compound; space group; system; functional; remark; result; lab value
V₂CoNi₃Sn₂; Pn3̄m, #224; -; AM05; -; net magnetization 0.22 μB per atom; -
gamma-CuBr; F-43m; (110) surface, 12.1 Å film; revPBE; -; EA 3.02 eV; -
Ge₇C; Cm, #8; (010) facet, 5.7-Å-thick slab; DFT (PBEsol); -; vacuum work function 4.81 eV; -
FeCoB; Fmmm, #69; -; PET-OMat-S (machine-learned potential); -; atomic volume 8.8 Å³/atom; -
argutite (GeO₂); -; (110) facet, 12.5-Å-thick slab; HSE06@PBE; -; EA 6.06 eV; -
CsRbTiF₆; P3m1, #156; (112̄0) facet, 9.1-Å-thick slab; DFT (PBEsol); -; calculated direct band gap 4.432 eV; -
RbCdF₃; Pm3̄m, #221; -; RPBE; -; "shear modulus (VRH average) 18.36 GPa; polycrystalline Young's modulus (Hill) 48.71 GPa; elastic stiffness constant C11 88.91 GPa; elastic stiffness constant C12 25.72 GPa; elastic stiffness constant C44 12.56 GPa; isotropic Poisson ratio (VRH) 0.327"; shear modulus = 25.7 GPa, C11 = 109.6 GPa, C12 = 37.3 GPa, C44 = 20.4 GPa, Poisson's ratio = 0.316 (perovskite (cubic), 298 K, Hill average from single-crystal constants, ultrasonic pulse)
tetragonal Cu₂S; -; (001) facet, 7.8-Å-thick slab; HSE06 hybrid DFT; -; calculated direct band gap 2.437 eV; Cu2S (γ): smallest direct gap = 1.83 eV (film, 300 K, transmission and reflection)
wurtzite BP; P6₃mc, #186; (112̄0) facet, 11.2-Å-thick slab; PBE+D4; -; EA 4.58 eV; -
AuGa; Pnma, #62; (010) facet, 3.7-Å-thick slab; DFT (PBEsol); doubtful: it includes the strain energy of another functional's geometry; specific surface energy 1.04 J m-2; -
Pd₃AuSn₂; P3̄m1, #164; neutral Au-site vacancy (V_{Au}), pure-element reservoirs, 36-atom supercell; DFT (PBEsol); -; formation energy E_f 0.51 eV; -
zincblende AlAs; -; (110) facet, 4.1-Å-thick slab; DFT (PBE); -; specific surface energy 0.57 J m-2; -